## SrAgO2 (P4/mmm)
r2SCAN+D3(BJ)-ATM results
density of states within about 0.4 eV of the Fermi level: 0.150 states/eV per atom

## Zr2S3 (R-3), (11-20) surface, 9.2 Å thick film
PBEsol results
surface energy: 0.87 J/m2

## MgCd2STe2 (Imm2), (010) surface, 13.2 Å thick film
PBEsol results
surface energy: 0.27 J/m2

## IrNi (R-3m), (10-10) surface, 5.3 Å thick film
vdW-DF results
magnetic moment: 0.23 μB/atom

## CuGaSiO4 (I2_12_12_1), Sb_Si center, 1/4 substitution
r2SCAN results
lattice constant a: 6.858 Å
lattice constant b: 6.882 Å
lattice constant c: 6.906 Å
change in volume per atom: 3.163 %

## BaCa2Mg2In2 (R-3m), (11-20) surface, 5.1 Å thick film
r2SCAN results
density of states within about 0.2 eV of the Fermi level: 1.099 states/eV per atom

## ScHfPt4Si2 (Amm2), Hf_Pt[0] center (site 2 of 2), 32-atom simulation cell
r2SCAN results
density of states within about 0.4 eV of the Fermi level: 0.346 states/eV per atom

## Na3N (Pm-3m), V_Na[0] center, 32-atom simulation cell
MS0 results
remark: doubtful: the cell isn't fully relaxed
density of states within about 0.4 eV of the Fermi level: 0.600 states/eV per atom

## rhombohedral Bi2Te3 (R-3m), Se substituting for Bi, 1 in 14
HSE06 results
computed widest gap near the Fermi level: 0.942 eV
computed gap between filled and empty levels: 0.000 eV
measured: undoped Bi2Te3 (rhombohedral tetradymite, R-3m): band gap 0.13 eV (earlier experiments)

## TaVPt14 (P4/mmm), neutral V-on-Pt antisite (site 5 of 5), 32-atom cell
r2SCAN results
mean outward shift of the defect site's first shell of neighbours: -0.045 Å
largest shift of a host atom: 0.118 Å

## MgHg3Zn2S6 (Cm), As_S center (next to 2 Hg and 2 Zn), 1/18 substitution
r2SCAN results
substitution energy: 1.99 eV

## BSe (R-3m), 2D sheet, 4 monolayers
rev-vdW-DF2 results
ionization potential: 5.21 eV

## TiPdGe (P-62m), Pb_Pd center, 1/9 substitution
PET-OMat-S (machine-learned potential) results
substitution energy: 2.98 eV

## Mn3SnC (Pm-3m), Ge_C center, 1/8 substitution
r2SCAN results
lattice constant a: 4.218 Å
mean distance from the doped site to its 6 nearest neighbours: 2.316 Å
change in volume per atom: 5.342 %

## SrO2 (C2/c), (010) surface, 3.8 Å thick film
r2SCAN results
electron affinity: 1.44 eV

## Be2SnSiP4 (I-4), (100) surface, 5.2 Å film
r2SCAN results
electron affinity: 4.66 eV